Simulation summary

Formula; Space group; measured; Functional; Cell volume per atom [Å³ per atom]
Hf2NbC2N; Imm2; -; r²SCAN+SOC; 11.8
BaIrGeO6; #149; -; N12; 14.4
Cu6Hf2TiAs6; #162; -; PBEsol; 16.3
YbAg2; #227; YbAg2 (Imma): volume = 22.93 Å³/atom (diffraction); PBEsol; 20.3